Computed values

* ZrHfSiGeO8 (space group I-4m2, tetragonal): WC computed lowest direct bandgap 4.615 eV
* chalcopyrite AlCuS2: hybrid DFT (HSE06) computed lowest direct bandgap 2.820 eV; vs experiment: band gap 3.49 eV (chalcopyrite, 300 K, direct, electroreflectance)
* open-framework Si (Si24), -2.4% uniaxial strain parallel to [010]: DFT-PBE computed lowest direct bandgap 0.495 eV; vs experiment: unstrained Si (Cmcm): smallest direct gap 1.51 eV (single crystal, optical absorption)
* Ge3SiO8 (space group C2), +1% uniaxial strain along [100]: HSE06@PBE computed lowest direct bandgap 5.485 eV
* gallite (GaCuS2): r2SCAN0 computed lowest direct bandgap 2.805 eV; vs experiment: band gap 2.43 eV (chalcopyrite, 300 K)
* HfSSe (space group P-3m1, trigonal): rVV10 computed lowest direct bandgap 0.987 eV
* GeSiN2O (space group P2_1, monoclinic): mBJ computed lowest direct bandgap 5.271 eV
* MgCd2SeTe2 (space group P3m1, trigonal): RPBE computed lowest direct bandgap 0.649 eV